r2SCAN+D3(BJ)-ATM predicts that monoclinic Nb₂CaO₆ (space group C2/m, no. 12) has a computed smallest direct gap of 4.187 eV.
GGA-PBEsol gives La4PdZn (space group P4/mcc) a lowest ω_opt(Γ) (< 0 if imaginary) of 31.08 cm^-1.
HSE06 hybrid DFT predicts that monoclinic GaIn₄As₄Sb (010) (space group Cm, no. 8) (6.5 Å thick) has a computed smallest direct gap of 1.262 eV.
In experiments on bulk ZnP2 (P43212), the smallest direct gap is 2.46 eV (at an unstated temperature). HSE06 hybrid DFT predicts that orthorhombic ZnP₂ (100) (space group Pna2₁, no. 33) (4.6 Å thick) has a computed smallest direct gap of 2.550 eV.